{"formula": "HfPdRuGa", "sg": "F-43m", "xc": "optB88-vdW", "calculated bandgap [eV]": 0.0}
{"formula": "SrCa3S4", "sg": "Cmmm", "xc": "DFT-LDA", "remark": "doubtful: it includes the strain energy of another functional's geometry", "heat of formation [eV atom⁻¹]": -2.3}
{"formula": "Sr3Bi2O8", "sg": "R-3m", "xc": "r2SCAN meta-GGA", "heat of formation [eV atom⁻¹]": -1.9}
{"formula": "MgAl2SiO6", "sg": "R-3", "xc": "MN12-SX", "calculated bandgap [eV]": 8.1}
{"formula": "Zr2TaCu3", "sg": "P4/mmm", "xc": "rev-vdW-DF2", "electronic density of states near the Fermi level (within about 0.2 eV) [states/eV per atom]": 0.988}
{"formula": "BaLaNO", "sg": "R3m", "case": "-1.6% biaxial strain in the (0001) plane", "xc": "HSE06 hybrid DFT", "lattice parameter a [Å]": 3.731, "lattice parameter c [Å]": 19.23, "density [g/cm^3]": 6.580, "average nearest-neighbor distance [Å]": 2.588, "distance from lanthanum to the closest atom in its first coordination shell [Å]": 2.475, "maximum first-shell La–neighbour separation r_max [Å]": 2.674}
{"formula": "TlRhS2", "sg": "R3m", "xc": "BEEF-vdW", "remark": "doubtful: the gap is so narrow that the bands may be crossed or inverted", "calculated minimum direct energy gap [eV]": 0.694}
{"formula": "Sn5S2SeTe2", "sg": "R-3m", "xc": "DFT (PBEsol)", "mean atomic volume [Å³/atom]": 27}
{"formula": "triclinic cupric tungstate", "sg": "P-1", "case": "+3% uniaxial strain along [001]", "xc": "r2SCAN meta-GGA", "maximum first-shell Cu–neighbour separation r_max [Å]": 2.007, "average lateral strain [%]": -0.566}
{"formula": "FePtNi4", "sg": "C2/m", "xc": "OFR2", "remark": "doubtful: it includes the strain energy of another functional's geometry", "heat of formation [eV atom⁻¹]": -0.1}
{"formula": "Ti4NiRh", "sg": "P4/mmm", "case": "-1% biaxial strain in the (001) plane", "xc": "WC", "remark": "doubtful: the average over energy may be far from the value at the Fermi level itself, and can even change the other way", "electronic density of states near the Fermi level (within about 0.2 eV) [states/eV per atom]": 0.703}
{"formula": "Cs2NaLi2Br5", "sg": "P1", "case": "-3% uniaxial strain along [100]", "xc": "DFT (PBEsol)", "reciprocal of the direction-averaged inverse hole effective mass [m_0]": 1.763, "E(ε) − E(0) [meV/atom]": 1.438, "uniaxial stress (tension positive) [GPa]": -0.469}
{"formula": "In2AlP2As", "sg": "P3m1", "case": "+1.6% biaxial strain in the (0001) plane, other dimensions held", "xc": "DFT (PBEsol)", "effective mass of electrons [m_0]": 0.05}
{"formula": "Mn2Pd5Si", "sg": "Pbam", "case": "on the lattice of Mn2Ni5Si", "xc": "vdW-DF2", "net spin moment [μ_B/atom]": 1.1}
{"formula": "SmTi2AlN", "sg": "P4/mmm", "xc": "LDA (VWN)", "net spin moment [μ_B/atom]": 1.2}
{"formula": "CoAgRu6", "sg": "P2/m", "xc": "SevenNet-l3i5 (machine-learned potential)", "shear modulus (VRH average) [GPa]": 67.03, "modulus of elasticity (Hill average) [GPa]": 183.6, "Hill-averaged Poisson ratio": 0.370, "longitudinal sound speed in the polycrystalline material [km s⁻¹]": 5.338, "transverse elastic wave velocity in the polycrystal [km s⁻¹]": 2.428, "elastic Debye temperature θ_D [K]": 337.2}
{"formula": "ScCrW4", "sg": "Cm", "xc": "DFT (PBEsol)", "mean atomic volume [Å³/atom]": 15}
{"formula": "NbVN", "sg": "P4/nmm", "xc": "HSE06 hybrid DFT", "C44 [GPa]": 125.5, "Hill-averaged Poisson ratio": 0.287, "longitudinal sound speed in the polycrystalline material [km s⁻¹]": 8.019, "transverse elastic wave velocity in the polycrystal [km s⁻¹]": 4.383, "elastic Debye temperature θ_D [K]": 646.2}
{"formula": "La4Zn4Al3In", "sg": "Pm", "case": "-1.5% uniaxial strain along [100]", "xc": "DFT (PBEsol)", "mean atomic volume [Å³/atom]": 23}
{"formula": "FeIr2Ga3", "sg": "P4/mmm", "case": "on the lattice of FeCo2Ga3", "xc": "PET-OMat-S (machine-learned potential)", "shear modulus (VRH average) [GPa]": 144.8, "modulus of elasticity (Hill average) [GPa]": 382.8, "C11 [GPa]": 544.1, "C12 [GPa]": 259.5, "C13 [GPa]": 270.5, "C33 [GPa]": 539.8}
{"formula": "LiTaSe3", "sg": "R3c", "xc": "HSE06 hybrid DFT", "heat of formation [eV atom⁻¹]": -0.9}
{"formula": "Ti3NbC2N2", "sg": "R-3m", "case": "at 6 GPa", "xc": "WC", "calculated bandgap [eV]": 0.0}
{"formula": "CrPt2Ga", "sg": "P4/mmm", "xc": "MS2", "remark": "doubtful: it includes the strain energy of another functional's geometry", "heat of formation [eV atom⁻¹]": -0.5}
{"formula": "Cd4GeSiO8", "sg": "P2/m", "case": "on the lattice of Cd4SnSiO8", "xc": "HSE06@PBE", "calculated minimum direct energy gap [eV]": 2.006}
{"formula": "BaSrCa2Bi2O", "sg": "I4mm", "xc": "r2SCAN meta-GGA", "C33 [GPa]": 59.36, "C44 [GPa]": 22.57, "Hill-averaged Poisson ratio": 0.221, "longitudinal sound speed in the polycrystalline material [km s⁻¹]": 3.665, "transverse elastic wave velocity in the polycrystal [km s⁻¹]": 2.194, "elastic Debye temperature θ_D [K]": 231.7}
{"formula": "KCa2BiO5", "sg": "Immm", "xc": "DFT-LDA", "effective mass of electrons [m_0]": 0.54}
{"formula": "tetragonal InTe", "sg": "I4/mcm", "lab value": "InTe (Fm-3m): volume 29.22 Å³/atom (diffraction)", "xc": "r2SCAN meta-GGA", "mean atomic volume [Å³/atom]": 33}
{"formula": "K3MgZn2P3O12", "sg": "C2", "xc": "HSE06 hybrid DFT", "calculated minimum direct energy gap [eV]": 6.190}
{"formula": "ZrSnSe2S2", "sg": "P-4", "case": "+1.6% biaxial strain in the (110) plane", "xc": "GLLB-SC", "remark": "doubtful", "reciprocal of the direction-averaged inverse hole effective mass [m_0]": 1.761}
{"formula": "La2PdMgSb2O2", "sg": "P-4m2", "xc": "MS-PBEl", "electronic density of states near the Fermi level (within about 0.2 eV) [states/eV per atom]": 0.301}
{"formula": "TiTaCr", "sg": "Imma", "xc": "DFT (PBEsol)", "lowest optical-branch frequency at the BZ center (negative for an imaginary mode) [cm-1]": 131.1}
{"formula": "Ca3Ni7SiGe", "sg": "R-3m", "case": "R-3m order with 0% unlike pairs", "xc": "HSE06 hybrid DFT", "remark": "doubtful: it includes the strain energy of another functional's geometry", "ΔE relative to the R3m configuration [meV/atom]": -3.518}